Within DFT-r2SCAN, the neutral point defect Vac$_\text{P}$ (site 1 of 4) in InGa$_{5}$P$_{6}$ (No. 146) (supercell of 24 atoms) is found to have a mean outward NN displacement Δr around the defect of -0.168 angstrom and a maximum atomic displacement in the host lattice of 0.834 angstrom.
Within PBEsol+DMFT, the point defect C$_\text{N}$ in Ca$_{2}$RhPdN (No. 123) (1 in every 6 substituted) is found to have a largest local d moment surviving at long times in the paramagnet of 0.112 Bohr magnetons and a largest instantaneous d-shell moment m$_{inst}$ of 1.189 Bohr magnetons.
Hg$_{3}$CdS$_{2}$Te$_{2}$ (No. 8) was studied in TM, where its computed energy gap equals 0.00 eV.
Within OFR2, ScZr$_{4}$In$_{5}$ (No. 123) is found to have a N(E) within ~0.4 eV of E$_{F}$ of 0.686 states/eV per atom.
The point defect Ta$_\text{Mo}$ in Nb$_{2}$MoSi$_{2}$ (No. 127) (1 in every 6 substituted) was studied in DFT-PBEsol, where its N(E) within ~0.4 eV of E$_{F}$ equals 0.618 states/eV per atom.
RhCoCuAl$_{3}$ (No. 38) was studied in rev-vdW-DF2 (remark: doubtful: it includes the strain energy of another functional's geometry), where its formation energy per atom equals -0.62 eV per atom.
Within DFT-HSE06, TaSn$_{2}$ (No. 140) (remark: doubtful: it includes the strain energy of another functional's geometry) is found to have a formation energy per atom of -0.02 eV per atom.
Within r2SCAN+rVV10, hafnium triselenide (HfSe$_{3}$) (No. 11) is found to have an a of 5.405 angstrom, a length of lattice vector b of 3.727 angstrom and a unit cell dimension c of 9.460 angstrom. As measured, it has a = 5.379 Å (295 K, powder X-ray diffraction, on the paper's own axes).
Within DFT (LDA), Ca$_{2}$AsH (100) (No. 129) (film 4.4 angstroms in thickness) is found to have a computed energy gap of 1.89 eV.
Li$_{3}$AgPb$_{4}$Te$_{4}$F$_{4}$ (No. 121) was studied in DFT-r2SCAN, where its formation energy per atom equals -1.41 eV per atom.
A neutral Ag vacancy in L12 AgCu3 (Pm-3m) (32-atom cell, Ag-rich) was studied in DFT-PBEsol, where its formation energy E$_{f}$ equals 1.29 eV.
Within DFT (LDA), MgSc$_{2}$Co (110) (No. 123) (film 8.8 angstroms in thickness) is found to have a N(E) within ~0.2 eV of E$_{F}$ of 0.871 states/eV per atom and a largest local magnetic moment (spin contribution) of 0.000 Bohr magnetons.